{"compound": "NbOTe", "space_group": "Pmn21, No. 31", "system": "under an applied pressure of 5 GPa", "method": "DFT-PBEsol", "longest O–neighbour distance in the first coordination sphere [Å]": 2.038, "volume change [%]": -3.921}
{"compound": "titanium orthosilicate", "space_group": "F-43m, No. 216", "method": "DFT-PBEsol", "remark": "without LO-TO splitting", "highest phonon wavenumber at q = 0 (without LO–TO splitting) [cm-1]": 1071}
{"compound": "Cs2SnGeBr6", "space_group": "P4/m, No. 83", "system": "ε_biax = +2.4% in the (100) plane, all other strains zero", "method": "DFT-PBE", "electron effective mass [m₀]": 0.13}
{"compound": "Ba2SnTiO6", "space_group": "Amm2, No. 38", "method": "DFT-PBE", "density [g cm⁻³]": 6.290, "average distance from each atom to its closest neighbor [Å]": 2.145, "length of lattice vector a [Å]": 8.139, "unit cell dimension b [Å]": 5.885, "lattice constant c [Å]": 5.922, "average distance from the Ba site to its 5 nearest neighbors [Å]": 2.881}
{"compound": "HfZrSi2O8", "space_group": "I-4m2, No. 119", "method": "HSE06@PBE", "computed smallest valence-to-conduction band gap at the same k-point [eV]": 7.415}
{"compound": "Na3AgS2", "space_group": "Ibam", "system": "+1% biaxial strain in the (001) plane, other dimensions held", "method": "RPBE", "computed electronic band gap [eV]": 2.18}
{"compound": "MnZn3", "space_group": "P63/mmc, No. 194", "system": "ε_[1-100] = +1%, uniaxial", "method": "DFT-PBEsol", "net magnetization [μB per atom]": 0.73}
{"compound": "TiCoNiSi6", "space_group": "P3m1", "system": "+2% uniaxial strain along [11-20], other dimensions held", "method": "DFT (LDA)", "computed electronic band gap [eV]": 0.00}
{"compound": "Li2Nb2O3Se3", "space_group": "R3, No. 146", "method": "DFT-PBEsol", "volume per atom [Å³/atom]": 15.9}
{"compound": "SnSi11", "space_group": "C2", "method": "PET-OMat-S (machine-learned potential)", "remark": "without LO-TO splitting", "highest phonon wavenumber at q = 0 (without LO–TO splitting) [cm-1]": 496}
{"compound": "Ta2WC3", "space_group": "P-3m1, No. 164", "method": "DFT-PBE", "volume per atom [Å³/atom]": 11.0}
{"compound": "BaSrFeH6", "space_group": "F-43m, No. 216", "method": "SevenNet-0 (machine-learned potential)", "volume per atom [Å³/atom]": 13.0}
{"compound": "YGa2", "space_group": "P6/mmm", "lab value": "volume = 21.05 Å³/atom (diffraction)", "method": "WC", "volume per atom [Å³/atom]": 20.3}
{"compound": "LiLaV2O7", "space_group": "I-4m2, No. 119", "method": "DFT-r2SCAN", "density [g cm⁻³]": 4.630, "average distance from each atom to its closest neighbor [Å]": 1.906, "length of lattice vector a [Å]": 3.670, "lattice constant c [Å]": 19.16, "average distance from the V site to its 5 nearest neighbors [Å]": 1.826}
{"compound": "C5Si7", "space_group": "P3m1", "system": "at 6 GPa", "method": "GFN1-xTB (tight binding)", "volume per atom [Å³/atom]": 12.4}
{"compound": "α-zirconium", "method": "DFT-PBE", "density of states within about 0.2 eV of the Fermi energy [states/eV per atom]": 0.996}